[LDA] ordered Ba0.5Ca0.5O (space group P4/mmm): V/N = 17.1 Å3/atom
[PET-OMAD-S (machine-learned potential)] Y2Ru4BCP2 (space group C2/m): V/N = 14.4 Å3/atom
[GAM] URe3O12 (space group Im-3m): V/N = 14.5 Å3/atom
[r²SCAN] TiNb2Mo (space group F-43m): V/N = 16.9 Å3/atom
[r²SCAN] Y8FeSb3Se4 (space group R-3m): V/N = 26.3 Å3/atom
[PBEsol] Ca3Y3P3TeS2 (space group Cm): V/N = 23.8 Å3/atom
[PET-MAD-S 1.6 (machine-learned potential)] YInV2O8 (space group I-4m2): V/N = 12.8 Å3/atom
[HSE06] La2SeS3 (space group Imm2): V/N = 27.1 Å3/atom
[PBEsol] Ba2Pt4Cu5Au (space group Cmmm): V/N = 17.8 Å3/atom
[PET-MAD-S 1.6 (machine-learned potential)] Pd8Sn3Pb (space group Pm): V/N = 17.2 Å3/atom
[PET-MAD-S 1.6 (machine-learned potential)] MoIr8 (space group I4/mmm): V/N = 14.4 Å3/atom
[SG4] ordered MgZr0.5Ti0.5O3 (space group R3): V/N = 10.8 Å3/atom
[PBEsol] HfTa4Si3 (space group I4/mcm): V/N = 15.9 Å3/atom
[r²SCAN] Sn4PSe3 (space group I4/mmm): V/N = 25.7 Å3/atom
[HSE06+D3] InSe (space group R-3m): V/N = 30.3 Å3/atom
[HISS] Hf3TaSiGe (space group Aem2): V/N = 18.0 Å3/atom
[SevenNet-l3i5 (machine-learned potential)] ScAsO4 (space group Cmcm): V/N = 13.4 Å3/atom
[PBEsol] MgAc2O4 (space group I4/mmm): V/N = 14.4 Å3/atom
[PBEsol] Ba3RuN3 (space group P63/m): V/N = 22.1 Å3/atom
[PBEsol] L12 PtCu3: V/N = 12.3 Å3/atom
[r²SCAN] Au4Cu (space group I4/mmm): V/N = 16.3 Å3/atom
[HSE06] Tl3InSc4O8 (space group Pm): V/N = 18.0 Å3/atom
[r²SCAN] YFe2AsP (space group Fmm2): V/N = 14.6 Å3/atom
[PBEsol] Te (space group Pm-3m): V/N = 31.3 Å3/atom; vs measured: Te (P3221): volume 33.77 Å³/atom (diffraction)